Simulation summary

With DFT (PBEsol), we obtain for Ti2TaMn3 (P4/mmm) an a-axis length of 2.974 Å, a c of 8.888 Å, a mass density of 9.326 g/cm³ and an average nearest-neighbour interatomic distance of 2.567 Å. Calculations on ordered RePtSe₂.₅Te₁.₅ (P3m1) with rVV10 yield an a-axis length of 3.813 Å, a c of 22.60 Å, a mass density of 8.987 g/cm³ and an average nearest-neighbour interatomic distance of 2.635 Å. Calculations on Co₃Fe₁₂Ni (Pm3̄m) with r2SCAN meta-GGA yield an a-axis length of 5.683 Å, a mass density of 8.193 g/cm³ and an average nearest-neighbour interatomic distance of 2.455 Å. Calculations on S₄SnZr (P4̄m2) with HSE06 hybrid DFT yield an a-axis length of 7.358 Å, a c of 10.50 Å, a mass density of 3.952 g/cm³, an average nearest-neighbour interatomic distance of 2.551 Å, a distance from sulfur to the closest atom in its first coordination shell of 2.544 Å and a maximum first-shell bond length around sulfur of 2.625 Å. Calculations on Se₆Sn₅ (R3̄m) ((0001) in-plane biaxial strain of +2%) with r2SCAN+rVV10 yield an a-axis length of 4.190 Å, a c of 58.65 Å, a mass density of 5.962 g/cm³, an average nearest-neighbour interatomic distance of 2.850 Å, a distance from tin to the closest atom in its first coordination shell of 2.786 Å and a maximum first-shell bond length around tin of 3.181 Å. With r2SCAN meta-GGA, we obtain for ordered Cd₀.₄Hg₀.₆S₀.₄Te₀.₆ (Imm2) (P = 4.5 GPa) an a-axis length of 4.053 Å, a unit-cell edge length b of 5.724 Å, a c of 20.54 Å, a mass density of 8.875 g/cm³, an average nearest-neighbour interatomic distance of 2.784 Å and a distance from mercury to the closest atom in its first coordination shell of 2.711 Å. Calculations on AuOSY (Cmme) ((001) in-plane biaxial strain of +2%) with HSE06 hybrid DFT yield an a-axis length of 5.686 Å, a unit-cell edge length b of 5.717 Å, a c of 8.857 Å, a mass density of 7.704 g/cm³, an average nearest-neighbour interatomic distance of 2.319 Å and a distance from yttrium to the closest atom in its first coordination shell of 2.267 Å. Calculations on Ca2Sr2SiGe (P-4m2) (at 4.5 GPa) with HSE06 hybrid DFT yield an a-axis length of 5.068 Å, a c of 7.158 Å, a mass density of 3.217 g/cm³, an average nearest-neighbour interatomic distance of 3.100 Å, a distance from calcium to the closest atom in its first coordination shell of 3.098 Å and a maximum first-shell bond length around calcium of 3.106 Å. Calculations on zinc blende MnTe ((111) in-plane biaxial strain of -0.75%) with DFT (PBEsol) yield an a-axis length of 6.227 Å, a mass density of 5.023 g/cm³, an average nearest-neighbour interatomic distance of 2.696 Å, a distance from tellurium to the closest atom in its first coordination shell of 2.696 Å, a maximum first-shell bond length around tellurium of 2.699 Å and a (111) out-of-plane strain of 0.753 %. Experimentally, unstrained MnTe (α, NiAs type, P63/mmc) has a density of 6.062 g/cm³ (298 K, X-ray unit cell volume). Experimentally, unstrained MnTe (α, zinc blende, F-43m) has a = 6.338 Å (298 K). Calculations on TaNbMn2Ni4 (P4/mmm) with r2SCAN meta-GGA yield an a-axis length of 3.685 Å, a c of 7.496 Å, a mass density of 10.09 g/cm³, an average nearest-neighbour interatomic distance of 2.606 Å, a distance from nickel to the closest atom in its first coordination shell of 2.606 Å and a maximum first-shell bond length around nickel of 2.637 Å. Calculations on InNi₂Sm₂ (Cmmm) with DFT (PBEsol) yield an a-axis length of 3.900 Å, a unit-cell edge length b of 13.79 Å, a c of 3.875 Å, a mass density of 8.492 g/cm³ and an average nearest-neighbour interatomic distance of 2.663 Å. Calculations on BiSnPS6 (R3) with r2SCAN+D3(BJ) yield an a-axis length of 6.252 Å, a c of 17.40 Å, a mass density of 4.661 g/cm³, an average nearest-neighbour interatomic distance of 2.349 Å, a distance from sulfur to the closest atom in its first coordination shell of 2.235 Å and a maximum first-shell bond length around sulfur of 2.282 Å. Calculations on C10H18Br2N4S2Sn (P-1) with r2SCAN+D3(BJ) yield an a-axis length of 6.943 Å, a unit-cell edge length b of 7.254 Å, a c of 8.606 Å, a mass density of 2.155 g/cm³, an average nearest-neighbour interatomic distance of 1.216 Å and a distance from carbon to the closest atom in its first coordination shell of 1.074 Å. Measurements on C10H18Br2N4S2Sn (P-1) find a = 8.641, b = 7.236, c = 7.337 Å (293 K, X-ray diffraction, on the paper's own axes). Calculations on CoGe₄Hf₄Ni₃ (I4̄2m) ((001) in-plane biaxial strain of +2%) with r2SCAN meta-GGA yield an a-axis length of 5.467 Å, a c of 12.54 Å, a mass density of 10.98 g/cm³, an average nearest-neighbour interatomic distance of 2.554 Å, a distance from cobalt to the closest atom in its first coordination shell of 2.457 Å and a maximum first-shell bond length around cobalt of 2.760 Å. Calculations on cubic perovskite BaMoO₃ (Pm3̄m) with r2SCAN meta-GGA yield an a-axis length of 4.039 Å, a mass density of 7.090 g/cm³ and an average nearest-neighbour interatomic distance of 2.187 Å. As measured, it has a = 4.041 Å (cubic perovskite, 300 K, powder XRD) and a density of 7.08 g/cm³ (cubic perovskite, theoretical density). With DFT (PBEsol), we obtain for AgCd₂GaTe₄ (I4̄2m) an a-axis length of 6.382 Å, a c of 12.58 Å, a mass density of 5.918 g/cm³ and an average nearest-neighbour interatomic distance of 2.696 Å. Calculations on CO₆Si₂ (C2) ((001) in-plane biaxial strain of +1%) with DFT (PBEsol) yield an a-axis length of 7.645 Å, a unit-cell edge length b of 4.891 Å, a c of 5.064 Å, a mass density of 2.881 g/cm³, an average nearest-neighbour interatomic distance of 1.489 Å and a distance from carbon to the closest atom in its first coordination shell of 1.390 Å. Calculations on Cs2NaYbCl6 (Fm-3m) with HSE06 hybrid DFT yield an a-axis length of 10.74 Å, a mass density of 3.614 g/cm³, an average nearest-neighbour interatomic distance of 2.845 Å, a distance from chlorine to the closest atom in its first coordination shell of 2.580 Å and a maximum first-shell bond length around chlorine of 2.791 Å. Experiment gives it a = 10.59 Å (cubic elpasolite, 10 K, elastic neutron diffraction). With r2SCAN meta-GGA, we obtain for GeMoO₄ (I4₁md) an a-axis length of 6.400 Å, a c of 6.112 Å, a mass density of 6.171 g/cm³ and an average nearest-neighbour interatomic distance of 1.913 Å. Calculations on C₂NSi₃W₆ (P2) ((001) in-plane biaxial strain of -0.5%) with r2SCAN meta-GGA yield an a-axis length of 4.098 Å, a unit-cell edge length b of 6.107 Å, a c of 6.408 Å, a mass density of 13.12 g/cm³, an average nearest-neighbour interatomic distance of 2.268 Å and a distance from carbon to the closest atom in its first coordination shell of 2.168 Å. With DFT (PBEsol), we obtain for La3Rh2ZnGa2 (Amm2) an a-axis length of 4.052 Å, a unit-cell edge length b of 12.30 Å, a c of 7.126 Å, a mass density of 7.734 g/cm³ and an average nearest-neighbour interatomic distance of 2.837 Å. With DFT (PBEsol), we obtain for BaMo₂O₁₁Se₂ (Cmc2₁) ((010) in-plane biaxial strain of +0.75%) an a-axis length of 16.02 Å, a unit-cell edge length b of 7.833 Å, a c of 7.855 Å, a mass density of 4.470 g/cm³, an average nearest-neighbour interatomic distance of 1.799 Å and a distance from molybdenum to the closest atom in its first coordination shell of 1.721 Å. In the lab, BaMo2O11Se2 (Cmc21) shows a = 15.883, b = 7.887, c = 7.78 Å (single crystal, single-crystal diffraction, on the paper's own axes). With r2SCAN meta-GGA, we obtain for AsGa₅N₂P₂ (Imm2) an a-axis length of 3.652 Å, a unit-cell edge length b of 3.652 Å, a c of 24.97 Å, a mass density of 5.120 g/cm³, an average nearest-neighbour interatomic distance of 2.187 Å and a distance from phosphorus to the closest atom in its first coordination shell of 2.309 Å. Calculations on Ru3Ni2Al5 (P2/m) (+1.5% biaxial strain in the (001) plane) with r2SCAN meta-GGA yield an a-axis length of 6.570 Å, a unit-cell edge length b of 3.068 Å, a c of 6.424 Å, a mass density of 7.125 g/cm³, an average nearest-neighbour interatomic distance of 2.514 Å and a distance from nickel to the closest atom in its first coordination shell of 2.508 Å. With r2SCAN meta-GGA, we obtain for N₄RuTi₂Zr (P6̄m2) (P = 6 GPa) an a-axis length of 2.957 Å, a c of 10.83 Å, a mass density of 6.966 g/cm³, an average nearest-neighbour interatomic distance of 2.129 Å, a distance from ruthenium to the closest atom in its first coordination shell of 2.263 Å and a maximum first-shell bond length around ruthenium of 2.263 Å. With r2SCAN meta-GGA, we obtain for ordered Al₀.₅Ga₀.₅Te (P4/nmm) ((001) in-plane biaxial strain of -0.5%) an a-axis length of 4.120 Å, a c of 11.74 Å, a mass density of 5.864 g/cm³, an average nearest-neighbour interatomic distance of 2.883 Å, a distance from aluminum to the closest atom in its first coordination shell of 2.852 Å and a maximum first-shell bond length around aluminum of 2.921 Å. Calculations on C₁₄H₁₂N₂S₄ (P1̄) (P = 2 GPa) with HSE06+D3 yield an a-axis length of 4.189 Å, a unit-cell edge length b of 8.689 Å, a c of 9.313 Å, a mass density of 1.719 g/cm³ and an average nearest-neighbour interatomic distance of 1.195 Å. With DFT (PBEsol), we obtain for Cl₄Cs₂O₂Pu (C2/m) an a-axis length of 11.80 Å, a unit-cell edge length b of 7.536 Å, a c of 5.815 Å, a mass density of 4.455 g/cm³, an average nearest-neighbour interatomic distance of 2.499 Å and a conventional unit cell angle β of 99.71 °. In experiments on Cl4Cs2O2Pu (C2/m), a = 11.949, b = 7.729, c = 5.785 Å (single crystal, 141 K, single-crystal X-ray diffraction, on the paper's own axes). With HSE06+D3, we obtain for C₁₂H₈AgN₅O₃ (C2) an a-axis length of 27.03 Å, a unit-cell edge length b of 6.456 Å, a c of 3.733 Å, a mass density of 1.931 g/cm³, an average nearest-neighbour interatomic distance of 1.193 Å and a conventional unit cell angle β of 93.37 °. Calculations on ordered PtSe₁.₈Te₀.₂ (Cm) (under uniaxial strain of -1.2% in the [001] direction) with r2SCAN+D3(BJ) yield an a-axis length of 12.34 Å, a unit-cell edge length b of 3.783 Å, a c of 13.87 Å, a mass density of 9.468 g/cm³, an average nearest-neighbour interatomic distance of 2.520 Å and a distance from platinum to the closest atom in its first coordination shell of 2.505 Å. With r2SCAN meta-GGA, we obtain for C₃Ga₂Ta₅ (R3̄m) an a-axis length of 3.100 Å, a c of 48.91 Å, a mass density of 13.22 g/cm³ and an average nearest-neighbour interatomic distance of 2.313 Å. Calculations on B19 AuTi (under uniaxial strain of +1.5% in the [010] direction) with r2SCAN meta-GGA yield an a-axis length of 4.592 Å, a unit-cell edge length b of 3.028 Å, a c of 4.888 Å, a mass density of 11.96 g/cm³, an average nearest-neighbour interatomic distance of 2.833 Å and a distance from gold to the closest atom in its first coordination shell of 2.833 Å. When AuTi (Pmma) is measured, a = 4.6, b = 2.93, c = 4.85 Å (powder, X-ray diffraction, on the paper's own axes).